Relaxed structures from a DFT study of vanadium (V, which isn't a vacancy) on Ge's site in GeSi (F-43m)

They can include metastable forms and reference structures, such as a clean host or a free molecule. Learned potentials proposed many of the starting structures, and made any amorphous part.

A periodic cell (Ge63Si64V, charge -1, atomic moments summing to 1.7 μB), relaxed in r2SCAN:
128
Lattice="-11.0936 0 11.0936 0 11.0936 11.0936 -11.0936 11.0936 0" pbc="T T T"
Ge -5.542 5.544 0
Ge -5.543 2.772 2.769
Si -4.16 4.161 4.159
Si -6.935 6.936 4.159
Si -9.709 9.71 4.154
Si -12.48 12.48 4.151
Ge -5.547 0.004 5.547
Ge -2.769 2.773 5.543
Ge -5.547 5.549 5.546
Ge -0.001 5.545 5.543
Ge -8.323 8.327 5.544
Ge -11.098 11.094 5.545
Ge -8.325 2.773 5.551
Ge -11.094 5.544 5.552
Si -6.934 4.162 6.934
Si -9.703 6.935 6.932
Si -4.16 6.936 6.933
Si -12.484 9.706 6.932
Si -6.933 9.708 6.933
Si -15.254 12.487 6.933
Si -9.706 12.481 6.929
Si -12.482 15.255 6.933
Ge -5.551 2.773 8.324
Ge -8.323 5.546 8.323
Ge -2.771 5.552 8.323
Ge -11.094 8.32 8.319
Ge -5.543 8.328 8.323
Ge -13.868 11.097 8.319
Ge -8.319 11.098 8.319
Ge -11.091 13.869 8.319
Si -9.708 4.157 9.708
Si -12.482 6.933 9.705
Si -6.931 6.935 9.702
Si -15.255 9.706 9.704
Si -9.706 9.708 9.704
Si -4.155 9.709 9.711
Si -18.036 12.48 9.707
Si -12.481 12.485 9.706
Si -6.928 12.482 9.706
Si -15.254 15.255 9.704
Si -9.707 15.258 9.707
Si -12.48 18.037 9.707
Ge -5.552 5.544 11.093
Ge -11.093 5.55 11.094
Ge -13.868 8.321 11.094
Ge -8.319 8.321 11.092
Ge -16.642 11.095 11.089
Ge -11.094 11.096 11.094
Ge -5.546 11.094 11.099
Ge -19.412 13.872 11.104
Ge -13.869 13.869 11.096
Ge -8.318 13.869 11.092
Ge -11.094 16.647 11.094
Ge -13.875 19.408 11.106
V -11.093 22.171 11.093
Si -12.478 4.157 12.479
Si -15.255 6.935 12.484
Si -9.704 6.934 12.483
Si -18.032 9.71 12.477
Si -12.482 9.708 12.481
Si -6.933 9.704 12.484
Si -20.791 12.49 12.489
Si -15.258 12.481 12.481
Si -9.706 12.485 12.481
Si -4.151 12.48 12.48
Si -18.025 15.256 12.475
Si -12.48 15.258 12.48
Si -6.933 15.256 12.482
Si -15.262 18.018 12.47
Si -9.707 18.037 12.479
Si -12.498 20.783 12.496
Ge -13.864 5.546 13.864
Ge -16.644 8.327 13.864
Ge -11.095 8.321 13.868
Ge -19.41 11.105 13.871
Ge -13.868 11.098 13.869
Ge -8.319 11.098 13.868
Ge -22.176 13.872 13.869
Ge -16.644 13.87 13.871
Ge -11.096 13.869 13.869
Ge -19.411 16.638 13.87
Ge -13.867 16.648 13.867
Ge -8.324 16.645 13.863
Ge -16.633 19.413 13.868
Ge -11.105 19.41 13.874
Ge -13.873 22.175 13.872
Si -12.484 6.935 15.255
Si -15.254 9.708 15.254
Si -9.703 9.705 15.254
Si -18.023 12.472 15.258
Si -12.48 12.482 15.259
Si -6.933 12.487 15.254
Si -20.806 15.257 15.256
Si -15.253 15.258 15.252
Si -9.705 15.256 15.254
Si -18.027 18.032 15.253
Si -12.469 18.02 15.261
Si -15.26 20.81 15.261
Ge -13.865 8.328 16.644
Ge -16.639 11.097 16.642
Ge -11.089 11.094 16.643
Ge -19.41 13.87 16.637
Ge -13.871 13.871 16.643
Ge -16.641 16.645 16.64
Ge -19.413 19.413 16.648
Ge -13.867 19.413 16.633
Si -12.477 9.709 18.033
Si -15.256 12.473 18.025
Si -9.707 12.48 18.036
Si -18.028 15.258 18.028
Si -12.475 15.256 18.025
Si -20.811 18.019 18.019
Si -15.254 18.032 18.027
Si -18.02 20.81 18.02
Ge -13.871 11.103 19.411
Ge -16.637 13.871 19.41
Ge -11.104 13.872 19.412
Ge -19.414 16.648 19.414
Ge -13.87 16.639 19.411
Ge -22.175 19.408 19.407
Ge -16.648 19.413 19.414
Ge -19.408 22.175 19.408
Si -12.489 12.489 20.791
Si -15.255 15.256 20.806
Si -18.019 18.019 20.812
Si -20.783 20.783 20.783
Ge -13.868 13.872 22.177
Ge -19.407 19.409 22.175

A periodic cell (Ge26Si27V, charge +1, atomic moments summing to 1.7 μB), relaxed in r2SCAN with forces of up to 0.14 eV/Å left:
54
Lattice="-8.3202 0 8.3202 0 8.3202 8.3202 -8.3202 8.3202 0" pbc="T T T"
Ge -2.79 2.783 0.021
Ge -2.832 0.05 2.805
Ge -5.576 2.807 2.772
Ge -0.054 2.788 2.769
Ge -2.807 5.579 2.779
Si -4.189 4.185 4.159
Si -6.972 6.952 4.158
Si -9.736 9.723 4.178
Ge -5.545 0.051 5.516
Ge -2.8 2.807 5.543
Ge -0.03 5.536 5.518
Ge -5.574 5.579 5.538
Ge -5.577 11.106 5.547
Ge -8.329 2.779 5.561
Ge -11.113 5.564 5.558
Ge -8.349 8.341 5.553
Ge -2.779 8.35 5.574
Si -6.957 4.189 6.926
Si -9.73 6.947 6.938
Si -4.194 6.951 6.941
Si -12.489 9.725 6.927
Si -6.963 9.717 6.939
Si -9.73 12.488 6.937
Ge -5.581 2.784 8.292
Ge -2.834 5.532 8.315
Ge -8.347 5.568 8.32
Ge -11.118 8.341 8.317
Ge -5.58 8.341 8.326
Ge -8.349 11.112 8.322
Ge -5.544 13.855 8.318
V -8.342 16.411 8.344
Si -15.348 9.739 9.641
Si -9.74 4.191 9.712
Si -12.506 6.948 9.698
Si -6.967 6.947 9.706
Si -9.734 9.716 9.704
Si -4.203 9.726 9.709
Si -12.536 12.455 9.713
Si -6.966 12.491 9.702
Si -9.849 15.184 9.816
Ge -5.585 5.561 11.083
Ge -8.346 8.344 11.091
Ge -13.919 8.351 11.065
Ge -11.123 11.104 11.095
Ge -8.35 13.85 11.127
Si -9.727 6.952 12.479
Si -12.51 9.71 12.482
Si -6.959 9.727 12.466
Si -15.275 12.46 12.456
Si -9.743 12.453 12.513
Si -12.511 15.239 12.482
Si -12.482 12.455 15.248
Si -15.182 15.201 15.154
Si -9.661 9.716 15.331

A periodic cell (Ge63Si64V, charge +1, atomic moments summing to 1.8 μB), relaxed in r2SCAN:
128
Lattice="-11.0936 0 11.0936 0 11.0936 11.0936 -11.0936 11.0936 0" pbc="T T T"
Ge -5.542 5.544 0
Ge -5.543 2.772 2.772
Ge -8.321 5.548 2.773
Ge -13.881 11.092 2.79
Si -9.706 9.7 4.15
Si -4.159 4.155 4.16
Si -6.933 6.928 4.16
Si -12.479 12.479 4.152
Ge -5.545 0.005 5.549
Ge -2.771 2.772 5.544
Ge -5.546 5.547 5.548
Ge 0.001 5.545 5.544
Ge -13.865 8.319 5.546
Ge -8.323 8.325 5.543
Ge -11.094 11.096 5.537
Ge -5.545 11.095 5.55
Ge -8.319 13.864 5.543
Ge -8.322 2.772 5.551
Ge -11.093 5.544 5.552
Si -6.934 4.155 6.935
Si -9.703 6.926 6.933
Si -4.159 6.929 6.934
Si -12.477 9.7 6.931
Si -6.932 9.697 6.933
Si -15.253 12.479 6.935
Si -9.708 12.469 6.932
Si -12.483 15.247 6.932
Ge -5.551 2.772 8.324
Ge -13.864 5.544 8.324
Ge -8.324 5.544 8.325
Ge -2.772 5.548 8.322
Ge -16.641 8.319 8.322
Ge -11.094 8.319 8.32
Ge -5.542 8.326 8.325
Ge -19.397 11.092 8.306
Ge -13.868 11.093 8.319
Ge -8.318 11.093 8.32
Ge -11.094 13.868 8.318
Ge -8.319 16.639 8.32
Si -9.705 4.141 9.706
Si -12.476 6.921 9.712
Si -6.932 6.926 9.704
Si -15.256 9.7 9.71
Si -9.707 9.698 9.707
Si -4.148 9.701 9.706
Si -18.035 12.478 9.709
Si -12.481 12.472 9.706
Si -6.93 12.469 9.709
Si -15.254 15.247 9.704
Si -9.709 15.245 9.709
Si -12.481 18.024 9.705
Ge -11.093 5.534 11.095
Ge -5.549 5.544 11.095
Ge -13.868 8.319 11.094
Ge -8.318 8.319 11.094
Ge -16.649 11.095 11.094
Ge -11.093 11.096 11.095
Ge -5.536 11.095 11.095
Ge -19.414 13.867 11.112
Ge -13.869 13.868 11.094
Ge -8.318 13.868 11.094
Ge -11.093 16.648 11.094
Ge -13.874 19.403 11.104
V -11.094 22.124 11.092
Si -12.481 4.141 12.483
Si -15.255 6.926 12.485
Si -9.71 6.923 12.477
Si -18.039 9.701 12.482
Si -12.48 9.698 12.481
Si -6.93 9.701 12.478
Si -20.796 12.471 12.483
Si -15.256 12.469 12.479
Si -9.704 12.473 12.483
Si -4.152 12.478 12.48
Si -18.023 15.246 12.477
Si -12.478 15.245 12.478
Si -6.931 15.246 12.483
Si -15.262 18.006 12.478
Si -9.705 18.024 12.483
Si -12.523 20.764 12.524
Ge -13.862 5.544 13.863
Ge -8.323 5.544 13.865
Ge -16.645 8.327 13.863
Ge -11.093 8.319 13.87
Ge -5.545 8.319 13.866
Ge -19.408 11.114 13.874
Ge -13.868 11.093 13.869
Ge -8.318 11.094 13.87
Ge -22.168 13.866 13.866
Ge -16.644 13.864 13.869
Ge -11.094 13.868 13.87
Ge -13.867 16.639 13.868
Ge -11.106 19.402 13.878
Si -12.484 6.926 15.256
Si -15.255 9.697 15.256
Si -9.709 9.7 15.257
Si -18.019 12.461 15.262
Si -12.478 12.468 15.257
Si -6.932 12.478 15.255
Si -20.805 15.246 15.257
Si -15.253 15.24 15.255
Si -9.704 15.246 15.256
Si -18.029 18.015 15.251
Si -12.476 18.004 15.265
Si -15.264 20.793 15.265
Ge -13.863 8.326 16.645
Ge -8.321 8.319 16.641
Ge -13.867 13.865 16.646
Ge -16.64 16.64 16.641
Ge -11.092 11.095 16.651
Si -12.481 9.701 18.039
Si -15.257 12.462 18.023
Si -9.707 12.479 18.036
Si -18.026 15.239 18.027
Si -12.475 15.245 18.026
Si -20.802 18.006 18.018
Si -15.25 18.015 18.03
Si -18.016 20.793 18.017
Ge -13.87 11.115 19.411
Ge -16.635 13.865 19.414
Ge -11.111 13.868 19.415
Ge -22.175 19.403 19.405
Si -12.482 12.473 20.799
Si -15.255 15.245 20.806
Si -18.017 18.004 20.804
Si -20.756 20.764 20.756
Ge -13.865 13.867 22.171
Ge -19.404 19.402 22.176

A periodic cell (Ge26Si27V, atomic moments summing to 1 μB), relaxed in r2SCAN with forces of up to 0.14 eV/Å left:
54
Lattice="-8.3202 0 8.3202 0 8.3202 8.3202 -8.3202 8.3202 0" pbc="T T T"
Ge -2.802 0.031 2.789
Ge -5.556 2.792 2.767
Ge -8.314 5.557 2.785
Ge -8.315 11.086 2.771
Si -4.165 4.179 4.154
Si -6.92 6.964 4.153
Si -9.702 9.715 4.163
Ge -5.529 0.028 5.52
Ge -2.78 2.78 5.537
Ge -0.016 5.521 5.515
Ge -5.553 5.557 5.543
Ge -8.317 8.324 5.548
Ge -8.319 2.747 5.579
Ge -11.08 5.548 5.555
Si -6.927 4.162 6.934
Si -9.698 6.942 6.941
Si -4.158 6.95 6.921
Si -12.474 9.715 6.936
Si -6.928 9.714 6.934
Si -9.707 12.476 6.932
Ge -11.062 2.748 8.324
Ge -13.841 5.549 8.323
Ge -8.318 5.541 8.322
Ge -2.811 5.516 8.297
Ge -11.09 8.325 8.322
Ge -5.546 8.318 8.319
Ge -13.87 11.085 8.322
Ge -8.318 11.095 8.32
V -8.235 16.436 8.401
Si -9.705 4.163 9.714
Si -6.934 6.936 9.706
Si -12.481 6.961 9.719
Si -15.254 9.708 9.707
Si -9.704 9.714 9.71
Si -4.173 9.727 9.7
Si -12.493 12.46 9.708
Si -6.938 12.501 9.696
Si -9.829 15.194 9.759
Ge -5.548 5.542 11.091
Ge -11.093 5.559 11.091
Ge -8.32 8.318 11.094
Ge -13.841 8.371 11.114
Ge -11.081 11.1 11.104
Si -9.715 6.951 12.487
Si -12.449 9.717 12.511
Si -6.94 9.723 12.471
Si -15.251 12.463 12.47
Si -9.689 12.47 12.506
Si -12.477 15.248 12.481
Ge -11.063 8.354 13.899
Ge -13.854 11.101 13.88
Si -15.19 15.191 15.146
Si -9.634 9.645 15.334
Si -12.445 12.467 15.268

A periodic cell (Ge63Si64V, atomic moments summing to 1.1 μB), relaxed in r2SCAN with forces of up to 0.11 eV/Å left:
128
Lattice="-11.0936 0 11.0936 0 11.0936 11.0936 -11.0936 11.0936 0" pbc="T T T"
Ge -5.539 5.542 0.002
Ge -5.542 2.772 2.771
Ge -8.322 5.551 2.772
Ge -13.875 11.089 2.786
Si -9.706 9.709 4.147
Si -4.158 4.159 4.16
Si -6.933 6.933 4.161
Si -12.478 12.483 4.153
Ge -5.544 0.006 5.549
Ge -5.545 5.547 5.548
Ge -0.001 5.544 5.543
Ge -13.867 8.319 5.546
Ge -8.323 8.329 5.541
Ge -11.093 11.095 5.54
Ge -13.862 13.867 5.545
Ge -8.322 2.772 5.552
Ge -11.092 5.542 5.554
Si -6.933 4.159 6.935
Si -9.701 6.933 6.932
Si -4.157 6.932 6.936
Si -12.478 9.704 6.931
Si -6.93 9.704 6.931
Si -15.251 12.485 6.935
Si -9.707 12.475 6.932
Si -12.48 15.252 6.934
Ge -13.865 5.545 8.322
Ge -8.323 5.545 8.324
Ge -16.64 8.318 8.321
Ge -11.092 8.319 8.319
Ge -5.54 8.328 8.324
Ge -19.401 11.089 8.312
Ge -13.868 11.093 8.319
Ge -8.318 11.092 8.32
Ge -16.642 13.867 8.325
Ge -11.092 13.866 8.321
Ge -5.543 13.866 8.321
Ge -13.861 16.643 8.325
Ge -8.321 16.644 8.324
Si -9.705 4.149 9.707
Si -12.477 6.929 9.71
Si -6.931 6.933 9.702
Si -15.256 9.704 9.709
Si -9.704 9.702 9.707
Si -4.146 9.709 9.706
Si -18.033 12.482 9.708
Si -12.479 12.475 9.707
Si -6.929 12.474 9.709
Si -15.252 15.252 9.706
Si -9.707 15.25 9.711
Si -12.478 18.031 9.708
Ge -11.092 5.54 11.095
Ge -5.551 5.544 11.092
Ge -13.868 8.319 11.094
Ge -8.316 8.32 11.096
Ge -16.646 11.095 11.094
Ge -11.091 11.092 11.096
Ge -5.536 11.094 11.096
Ge -19.413 13.867 11.109
Ge -13.866 13.866 11.094
Ge -8.316 13.866 11.096
Ge -11.092 16.647 11.095
Ge -13.873 19.404 11.104
V -11.085 22.124 11.102
Si -12.48 4.15 12.483
Si -15.255 6.933 12.486
Si -9.707 6.928 12.48
Si -18.039 9.708 12.482
Si -12.479 9.702 12.483
Si -6.927 9.704 12.482
Si -20.798 12.479 12.481
Si -15.255 12.475 12.481
Si -9.703 12.476 12.484
Si -4.15 12.482 12.481
Si -18.024 15.252 12.477
Si -12.476 15.25 12.479
Si -6.931 15.253 12.484
Si -15.262 18.014 12.474
Si -9.706 18.033 12.481
Si -12.512 20.773 12.513
Ge -13.863 5.545 13.864
Ge -16.645 8.328 13.865
Ge -11.09 8.32 13.87
Ge -19.408 11.119 13.871
Ge -13.867 11.093 13.87
Ge -8.316 11.093 13.871
Ge -22.17 13.868 13.868
Ge -16.64 13.867 13.869
Ge -11.091 13.866 13.871
Ge -19.411 16.64 13.869
Ge -13.862 16.644 13.865
Ge -16.635 19.413 13.87
Ge -11.106 19.403 13.879
Si -12.485 6.934 15.256
Si -15.255 9.704 15.257
Si -9.705 9.704 15.26
Si -18.021 12.473 15.259
Si -12.477 12.473 15.258
Si -6.932 12.484 15.255
Si -20.803 15.253 15.257
Si -15.248 15.252 15.252
Si -9.703 15.252 15.256
Si -18.026 18.025 15.254
Si -12.472 18.012 15.267
Si -15.26 20.805 15.265
Ge -13.862 8.328 16.648
Ge -16.639 11.101 16.641
Ge -19.411 13.867 16.64
Ge -13.865 13.866 16.643
Ge -16.64 16.638 16.641
Ge -19.41 19.413 16.646
Ge -11.09 11.094 16.652
Si -12.481 9.709 18.042
Si -15.256 12.472 18.023
Si -9.706 12.482 18.038
Si -18.028 15.252 18.032
Si -12.474 15.25 18.029
Si -20.806 18.014 18.018
Si -15.252 18.022 18.028
Si -18.015 20.805 18.02
Ge -13.868 11.12 19.412
Ge -11.108 13.866 19.417
Ge -22.175 19.404 19.407
Si -12.478 12.475 20.804
Si -15.252 15.25 20.806
Si -18.013 18.012 20.808
Si -20.766 20.773 20.769
Ge -13.863 13.866 22.175
Ge -19.402 19.402 22.175

A periodic cell (Ge26Si27V, charge +1, net moment 2 μB), relaxed in HSE06:
54
Lattice="-8.3202 0 8.3202 0 8.3202 8.3202 -8.3202 8.3202 0" pbc="T T T"
Ge -2.846 0.095 2.816
Ge -5.566 2.827 2.756
Ge -8.32 5.587 2.791
Si -4.17 4.19 4.15
Si -6.915 6.98 4.157
Si -9.7 9.733 4.174
Ge -5.504 0.094 5.475
Ge -2.784 2.804 5.535
Ge -5.561 5.562 5.538
Ge -8.317 8.339 5.548
Ge -8.328 2.741 5.602
Ge -11.076 5.565 5.566
Si -6.932 4.164 6.932
Si -9.694 6.955 6.944
Si -4.176 6.96 6.91
Si -12.464 9.732 6.939
Si -6.937 9.726 6.935
Si -9.71 12.49 6.927
Ge -11.041 2.743 8.318
Ge -5.571 2.76 8.32
Ge -8.323 5.544 8.317
Ge -2.837 5.525 8.285
Ge -13.848 5.586 8.325
Ge -11.091 8.338 8.321
Ge -5.556 8.331 8.313
Ge -8.326 11.116 8.315
V -8.193 16.229 8.448
Si -9.706 4.164 9.711
Si -6.949 6.947 9.692
Si -12.48 6.98 9.727
Si -15.286 9.661 9.671
Si -9.706 9.724 9.704
Si -4.196 9.752 9.683
Si -12.509 12.445 9.715
Si -6.955 12.523 9.687
Si -9.937 15.176 9.834
Ge -8.315 2.757 11.068
Ge -11.1 5.561 11.081
Ge -5.567 5.555 11.073
Ge -8.327 8.33 11.085
Ge -13.843 8.398 11.117
Ge -11.084 11.108 11.103
Si -6.958 9.752 12.446
Si -9.729 6.96 12.467
Si -12.435 9.715 12.523
Si -15.245 12.445 12.451
Si -9.703 12.463 12.514
Si -12.484 15.221 12.476
Ge -8.348 5.527 13.802
Ge -11.045 8.359 13.917
Ge -13.857 11.106 13.875
Si -15.122 15.175 15.028
Si -12.447 12.46 15.257
Si -9.575 9.568 15.392

A periodic cell (Ge26Si27V, net moment 1 μB), relaxed in HSE06:
54
Lattice="-8.3202 0 8.3202 0 8.3202 8.3202 -8.3202 8.3202 0" pbc="T T T"
Ge -5.522 5.514 0.007
Ge -2.788 0.03 2.788
Ge -5.544 2.779 2.779
Si -6.937 6.956 4.137
Si -4.163 4.188 4.159
Si -9.7 9.724 4.162
Ge -5.53 0.032 5.53
Ge -2.778 2.781 5.539
Ge -0.01 5.521 5.524
Ge -5.546 5.582 5.538
Ge -8.32 8.32 5.542
Ge -5.543 11.087 5.544
Ge -8.316 2.776 5.567
Ge -11.088 5.536 5.552
Si -6.927 4.193 6.918
Si -9.709 6.943 6.932
Si -4.144 6.957 6.927
Si -12.474 9.725 6.939
Si -6.93 9.708 6.93
Si -9.705 12.474 6.934
Ge -11.075 2.775 8.331
Ge -5.554 2.791 8.301
Ge -2.796 5.523 8.307
Ge -8.321 5.553 8.32
Ge -11.099 8.32 8.321
Ge -5.541 8.319 8.321
Ge -8.321 11.081 8.32
V -8.285 16.442 8.345
Si -15.323 9.765 9.635
Si -9.721 4.193 9.716
Si -6.933 6.943 9.709
Si -12.501 6.955 9.707
Si -9.711 9.708 9.712
Si -4.163 9.726 9.7
Si -12.491 12.468 9.704
Si -6.937 12.474 9.706
Si -9.785 15.19 9.777
Ge -8.335 2.791 11.085
Ge -5.549 5.541 11.091
Ge -11.102 5.581 11.099
Ge -8.32 8.32 11.101
Ge -13.903 8.365 11.058
Ge -11.097 11.089 11.097
Ge -8.319 13.837 11.115
Si -9.712 6.957 12.499
Si -12.479 9.703 12.48
Si -6.943 9.727 12.48
Si -15.255 12.467 12.47
Si -9.702 12.461 12.496
Si -12.477 15.248 12.482
Ge -11.057 8.367 13.905
Si -15.173 15.183 15.174
Si -9.618 9.724 15.347
Si -12.462 12.458 15.258

A periodic cell (Ge26Si27V, charge -1, net moment 2 μB), relaxed in HSE06:
54
Lattice="-8.3202 0 8.3202 0 8.3202 8.3202 -8.3202 8.3202 0" pbc="T T T"
Ge -2.781 0.008 2.78
Ge -5.55 2.779 2.772
Si -6.927 6.952 4.141
Si -4.162 4.18 4.159
Si -9.703 9.721 4.156
Ge -5.539 0.008 5.54
Ge -2.772 2.781 5.545
Ge -5.552 5.564 5.548
Ge -8.32 8.318 5.542
Si -6.929 4.161 6.926
Si -9.71 6.936 6.932
Si -4.146 6.952 6.925
Si -12.481 9.722 6.935
Si -6.929 9.713 6.929
Si -9.705 12.49 6.935
Ge -8.32 5.54 8.319
Ge -2.787 5.536 8.322
Ge -11.099 8.319 8.321
Ge -5.542 8.319 8.322
Ge -13.873 11.088 8.33
Ge -8.319 11.091 8.32
V -8.306 16.522 8.333
Si -9.712 4.162 9.711
Si -6.931 6.934 9.709
Si -12.496 6.95 9.714
Si -15.276 9.717 9.685
Si -9.711 9.714 9.711
Si -4.156 9.724 9.704
Si -12.489 12.474 9.691
Si -6.936 12.493 9.706
Si -9.757 15.216 9.75
Ge -11.09 5.563 11.092
Ge -8.318 8.32 11.099
Ge -13.872 8.368 11.087
Ge -16.628 11.091 11.087
Ge -11.098 11.099 11.1
Ge -13.862 13.857 11.098
Ge -8.329 13.856 11.107
Si -9.714 6.952 12.496
Si -12.477 9.705 12.484
Si -6.938 9.724 12.486
Si -15.269 12.476 12.472
Si -9.69 12.474 12.491
Si -12.479 15.268 12.482
Ge -11.081 8.367 13.879
Ge -13.861 11.1 13.864
Ge -8.338 11.087 13.88
Ge -16.636 13.856 13.854
Ge -11.096 13.857 13.864
Si -15.208 15.215 15.206
Si -9.674 9.702 15.287
Si -12.467 12.473 15.271
Ge -11.081 11.085 16.626
Ge -13.853 13.855 16.634

A periodic cell (Ge26Si27V, charge -2, net moment 3 μB), relaxed in HSE06:
54
Lattice="-8.3202 0 8.3202 0 8.3202 8.3202 -8.3202 8.3202 0" pbc="T T T"
Si -6.93 6.928 4.144
Si -4.158 4.161 4.162
Si -9.705 9.714 4.151
Ge -8.318 8.311 5.541
Ge -5.553 5.541 5.557
Ge -11.082 11.092 5.557
Si -6.928 4.128 6.936
Si -9.706 6.925 6.935
Si -4.142 6.925 6.939
Si -12.488 9.714 6.934
Si -6.929 9.709 6.933
Si -9.702 12.504 6.937
V -8.361 0.126 8.284
Ge -8.317 5.519 8.322
Ge -11.099 8.311 8.323
Ge -5.538 8.312 8.323
Ge -8.315 11.099 8.324
Ge -13.867 11.068 8.361
Ge -11.067 13.879 8.358
Si -9.704 4.128 9.712
Si -12.495 6.927 9.711
Si -6.929 6.923 9.711
Si -15.22 9.66 9.743
Si -9.707 9.71 9.711
Si -4.146 9.712 9.711
Si -12.475 12.481 9.687
Si -6.932 12.511 9.71
Si -9.65 15.299 9.669
Ge -11.082 5.54 11.088
Ge -13.845 8.331 11.116
Ge -8.316 8.312 11.102
Ge -16.598 11.069 11.095
Ge -11.098 11.094 11.105
Ge -5.554 11.091 11.087
Ge -13.856 13.85 11.104
Ge -8.353 13.88 11.079
Ge -11.073 16.615 11.081
Si -9.699 6.925 12.498
Si -12.479 9.692 12.481
Si -6.928 9.712 12.495
Si -15.272 12.482 12.485
Si -9.688 12.49 12.475
Si -12.48 15.28 12.482
Ge -11.119 8.321 13.84
Ge -13.856 11.094 13.862
Ge -8.353 11.091 13.852
Ge -16.6 13.879 13.893
Ge -11.101 13.854 13.861
Ge -13.88 16.615 13.889
Si -9.793 9.736 15.164
Si -12.486 12.491 15.274
Si -15.294 15.302 15.312
Ge -11.107 11.091 16.607
Ge -13.884 13.88 16.609

A periodic cell (Ge26Si27V, charge +1), relaxed in HSE06:
54
Lattice="-8.3202 0 8.3202 0 8.3202 8.3202 -8.3202 8.3202 0" pbc="T T T"
Ge -2.694 2.702 0.028
V -7.948 7.849 0.373
Ge -2.833 0.069 2.805
Ge -5.571 2.822 2.753
Ge -0.039 2.813 2.778
Si -4.175 4.189 4.143
Si -6.947 6.977 4.134
Si -9.707 9.728 4.168
Ge -5.514 0.069 5.486
Ge -2.791 2.792 5.527
Ge -0.056 5.511 5.473
Ge -5.563 5.577 5.51
Ge -8.329 8.333 5.543
Ge -8.298 2.704 5.628
Ge -11.085 5.542 5.558
Ge -5.545 11.095 5.553
Si -6.937 4.201 6.912
Si -9.708 6.95 6.93
Si -4.185 6.964 6.906
Si -12.471 9.726 6.931
Si -6.939 9.719 6.927
Si -9.714 12.474 6.922
Ge -5.54 2.813 8.275
Ge -2.845 5.508 8.258
Ge -13.884 5.577 8.305
Ge -8.327 5.556 8.315
Ge -11.096 8.331 8.31
Ge -5.561 8.326 8.315
Ge -8.333 11.092 8.308
Si -15.322 9.816 9.636
Si -9.728 4.2 9.706
Si -6.943 6.945 9.696
Si -12.504 6.98 9.695
Si -9.713 9.718 9.7
Si -4.199 9.741 9.694
Si -12.496 12.469 9.721
Si -6.965 12.51 9.677
Si -9.902 15.244 9.704
Ge -11.127 5.579 11.078
Ge -5.562 5.552 11.079
Ge -8.325 8.325 11.079
Ge -13.886 8.379 11.074
Ge -11.087 11.095 11.095
Ge -8.341 13.894 11.077
Si -6.949 9.741 12.444
Si -9.734 6.967 12.459
Si -12.438 9.722 12.522
Si -9.707 12.447 12.522
Si -15.24 12.469 12.465
Si -12.48 15.225 12.479
Ge -11.008 8.345 13.956
Si -15.254 15.245 15.06
Si -12.439 12.445 15.255
Si -9.433 9.488 15.531

A periodic cell (Ge26Si27V, charge +1, net moment 2 μB), relaxed in HSE06 with forces of up to 0.14 eV/Å left:
54
Lattice="-8.3202 0 8.3202 0 8.3202 8.3202 -8.3202 8.3202 0" pbc="T T T"
Ge -5.572 2.841 2.75
Ge -2.853 0.113 2.823
Ge -8.324 5.596 2.795
Si -4.175 4.204 4.145
Si -6.919 6.99 4.161
Si -9.7 9.745 4.178
Ge -5.496 0.113 5.468
Ge -2.784 2.823 5.534
Ge -5.567 5.567 5.541
Ge -8.327 2.727 5.611
Ge -11.071 5.564 5.57
Ge -8.323 8.344 5.55
Si -6.936 4.164 6.933
Si -9.694 6.96 6.946
Si -4.179 6.965 6.913
Si -12.46 9.746 6.939
Si -6.939 9.729 6.936
Si -9.706 12.501 6.931
Ge -11.032 2.73 8.319
Ge -5.585 2.751 8.322
Ge -8.322 5.549 8.317
Ge -2.846 5.526 8.288
Ge -13.848 5.595 8.32
Ge -11.089 8.345 8.318
Ge -5.561 8.332 8.315
Ge -8.327 11.12 8.312
V -8.186 16.148 8.458
Si -9.704 4.166 9.706
Si -6.947 6.947 9.694
Si -12.477 6.988 9.721
Si -15.295 9.633 9.663
Si -9.703 9.73 9.701
Si -4.205 9.758 9.682
Si -12.516 12.433 9.714
Si -6.964 12.535 9.679
Si -9.973 15.162 9.865
Ge -8.314 2.75 11.053
Ge -5.567 5.55 11.072
Ge -11.097 5.566 11.076
Ge -8.325 8.333 11.081
Ge -13.838 8.404 11.12
Ge -11.08 11.109 11.105
Si -6.959 9.758 12.438
Si -15.246 12.433 12.443
Si -9.725 6.964 12.463
Si -12.43 9.719 12.531
Si -9.698 12.457 12.521
Si -12.483 15.217 12.477
Ge -8.346 5.526 13.793
Ge -11.039 8.359 13.922
Ge -13.856 11.109 13.88
Si -15.094 15.164 14.991
Si -12.439 12.457 15.262
Si -9.554 9.536 15.412

A periodic cell (Ge26Si27V, net moment 3 μB), relaxed in HSE06:
54
Lattice="-8.3202 0 8.3202 0 8.3202 8.3202 -8.3202 8.3202 0" pbc="T T T"
Ge -2.804 0.067 2.803
Ge -5.549 2.798 2.773
Ge -8.315 5.54 2.812
Si -4.161 4.19 4.159
Si -6.918 6.964 4.154
Si -9.692 9.739 4.171
Ge -5.516 0.067 5.516
Ge -2.772 2.8 5.547
Ge -8.317 8.328 5.546
Ge -11.082 5.548 5.559
Ge -5.553 5.563 5.551
Si -6.932 4.162 6.929
Si -9.699 6.947 6.941
Si -4.156 6.966 6.914
Si -12.467 9.739 6.948
Si -6.933 9.721 6.933
Si -9.701 12.498 6.936
Ge -11.063 2.757 8.305
Ge -5.572 2.762 8.332
Ge -13.831 5.541 8.331
Ge -8.32 5.542 8.321
Ge -2.806 5.545 8.306
Ge -11.093 8.327 8.324
Ge -5.547 8.327 8.317
Ge -8.32 11.106 8.321
V -8.311 16.369 8.329
Si -15.31 9.661 9.647
Si -9.71 4.162 9.71
Si -6.94 6.947 9.7
Si -12.485 6.964 9.724
Si -9.707 9.721 9.707
Si -4.173 9.74 9.691
Si -12.5 12.461 9.701
Si -6.938 12.499 9.704
Si -9.84 15.167 9.84
Ge -8.304 2.76 11.065
Ge -5.557 5.549 11.083
Ge -11.088 5.564 11.089
Ge -8.323 8.327 11.094
Ge -13.877 8.38 11.083
Ge -11.096 11.102 11.097
Si -9.725 6.966 12.486
Si -12.478 9.709 12.482
Si -6.95 9.74 12.47
Si -15.26 12.46 12.459
Si -9.7 12.458 12.505
Si -12.479 15.239 12.481
Ge -8.329 5.545 13.833
Ge -11.08 8.381 13.882
Ge -13.863 11.102 13.864
Ge -8.339 11.076 13.9
Si -15.119 15.168 15.121
Si -9.642 9.652 15.321
Si -12.456 12.458 15.261
